At the DFT-PBEsol level, ZnMnSe<sub>2</sub> [C2/m] shows a maximum spin magnetic moment on a single atom of 4.001 μ_B.
As measured, ZnTe (P63mc) has a band gap of 2.3 eV (nanostructure, micro-photoluminescence of single nanowires at room temperature). According to PBE0@PBE, wurtzite zinc telluride (+3% biaxial (0001) strain at constant perpendicular cell length) has a calculated band gap of 2.64 eV.
According to SCAN, W<sub>5</sub>TaN<sub>6</sub> [Pm] has a DOS near E<sub>F</sub> (about ±0.4 eV) of 0.433 states/eV per atom.
According to LAK, Mg<sub>3</sub>Cd<sub>5</sub>S<sub>7</sub>Se [R3m] has a calculated band gap of 2.15 eV.
According to PET-MAD-S 1.6 (machine-learned potential), Sc2AlInN4 [Imma] (Imma order with 62% unlike pairs) has a K<sub>0</sub> of 207 GPa.
At the DFT-PBEsol level, WMoN2 [Pmm2] (+1% biaxial strain in the (001) plane) shows a DOS near E<sub>F</sub> (about ±0.2 eV) of 0.517 states/eV per atom, an average Fermi velocity of 5.505 10⁵ m/s, an E<sub>strained</sub> − E<sub>unstrained</sub> of 4.858 meV atom⁻¹ and an average in-plane normal stress (+ tensile, − compressive) of 7.909 GPa.
At the DFT-PBE level, Ni<sub>2</sub>MoTiSi<sub>4</sub> [P2/m] shows a mass density of 5.791 g/cc, an average distance from each atom to its closest neighbor of 2.415 angstrom, a cell length a of 4.532 angstrom, a b-axis lattice constant of 3.405 angstrom, a c-axis lattice parameter of 6.940 angstrom and an angle β between the conventional lattice vectors a and c of 90.32 degrees.
According to DFT-PBE, half-Heusler NiHfSi (ε<sub>biax</sub> = -3% in the (001) plane) has an atomic volume of 15.7 A^3/atom.
According to DFT-PBE, CsCl-type OsHf (+2% biaxial (111) strain at constant perpendicular cell length) has a softest optical mode frequency at q = 0 (negative if unstable) of 131.6 cm⁻¹.
At the AM05 level, WGeSi [Amm2] (under uniaxial strain of -1% in the [010] direction) shows an E<sub>strained</sub> − E<sub>unstrained</sub> of 1.913 meV atom⁻¹ and a uniaxial stress (tension positive) of -4.466 GPa.
At the rVV10 level, GeSn<sub>3</sub>O<sub>8</sub> [P-4m2] shows a calculated minimum direct band gap of 1.171 eV.
According to bond-order (force field), zinc-blende GaAs [F-43m] (-1% uniaxial strain along [111]) has an E<sub>strained</sub> − E<sub>unstrained</sub> of 0.844 meV atom⁻¹ and a uniaxial stress (tension positive) of -1.186 GPa.
According to DFT-PBE, a sheet of MoReSe4 (on the lattice of MoReS4) has an average distance from each atom to its closest neighbor of 2.517 angstrom, a thickness between the outermost atoms of 3.692 angstrom and an average nearest-neighbor distance at the 3-coordinate Se site of 2.537 angstrom.
According to B3LYP, In5BN6 [Pmm2] has a calculated band gap of 0.89 eV.
At the PET-OMat-S+D3(BJ) (machine-learned potential) level, MgGeSb<sub>2</sub> [Pna2<sub>1</sub>] (ε<sub>biax</sub> = -1% in the (001) plane) shows an E<sub>strained</sub> − E<sub>unstrained</sub> of 1.563 meV atom⁻¹ and an average in-plane normal stress (+ tensile, − compressive) of -0.816 GPa.
At the DFT (LDA) level, Zr<sub>5</sub>HfN<sub>6</sub> [C2/m] shows an E<sub>f</sub> of -2.44 eV atom⁻¹.
In experiments on Cr (Fm-3m), a = 3.68 Å (diffraction). In experiments on Cr (bcc, Im-3m), the density is 7.15 g/cm³ (293 K). According to DFT-PBE, fcc chromium has a mass density of 7.268 g/cc, an average distance from each atom to its closest neighbor of 2.561 angstrom, a cell length a of 3.622 angstrom and a shortest Cr–X distance (X any atom) of 2.561 angstrom.
At the DFT-PBEsol level, HgRu<sub>2</sub>Si [P4/mmm] (under uniaxial strain of -1.2% in the [110] direction) shows an atomic volume of 14.5 A^3/atom.
According to r²SCAN+rVV10, PtHfSe<sub>4</sub> [C2/m] has an atomic volume of 23.9 A^3/atom.
At the revTPSS level, Zr<sub>2</sub>PbBaO<sub>6</sub> [Pm] shows an electron band mass of 0.68 m_0.
According to DFT-PBEsol, ZnMgGe<sub>2</sub>O<sub>6</sub> [R3] has a K<sub>0</sub> of 177 GPa.
At the DFT-PBEsol level, TaGe [P6<sub>3</sub>/mmc] shows a DOS near E<sub>F</sub> (about ±0.2 eV) of 0.818 states/eV per atom and an average Fermi velocity of 4.214 10⁵ m/s.
According to DFT-PBEsol, VNb<sub>4</sub>TiN<sub>6</sub> [Pmm2] has an atomic volume of 10.0 A^3/atom.
At the MACE-MPA-0 (machine-learned potential) level, HfZrO<sub>4</sub> [C2/m] (remark: without LO-TO splitting) shows a highest-frequency Γ mode without LO–TO splitting of 689 cm⁻¹.
At the DFT-PBEsol level, wurtzite cadmium selenide [P6<sub>3</sub>mc] (+1.6% biaxial (11-20) strain at constant perpendicular cell length) shows an E<sub>strained</sub> − E<sub>unstrained</sub> of 4.313 meV atom⁻¹ and an average in-plane normal stress (+ tensile, − compressive) of 1.735 GPa.
According to DFT-PBE, TaSi<sub>3</sub>C<sub>4</sub> [P3m1] has an atomic volume of 11.5 A^3/atom.
At the vdW-DF level, Pd<sub>3</sub>Cr [R-3m] (remark: not the ground state; doubtful) shows a magnetic moment of 0.45 μB per atom.
According to MACE-MPA-0 (machine-learned potential), CaCNP [R3m] (remark: without LO-TO splitting) has a highest-frequency Γ mode without LO–TO splitting of 1775 cm⁻¹.
At the PET-OMat-S (machine-learned potential) level, NiPdGe<sub>2</sub> [P2<sub>1</sub>/m] shows an arithmetic mean of the Voigt and Reuss shear moduli of 44.64 GPa and a Young's modulus (Voigt–Reuss–Hill average) of 119.6 GPa.
At the PBEsol+D3 level, a 2D slab of indium(III) telluride (In<sub>2</sub>Te<sub>3</sub>) (remark: doubtful) shows a hole conductivity effective mass (directional harmonic mean) of 0.305 m_0.
At the DFT-PBEsol level, Ti<sub>2</sub>GeO [Cmmm] shows an E<sub>f</sub> of -1.34 eV atom⁻¹.
According to DFT (LDA), A15 vanadium-gallium [Pm-3n] has a DOS near E<sub>F</sub> (about ±0.2 eV) of 1.811 states/eV per atom.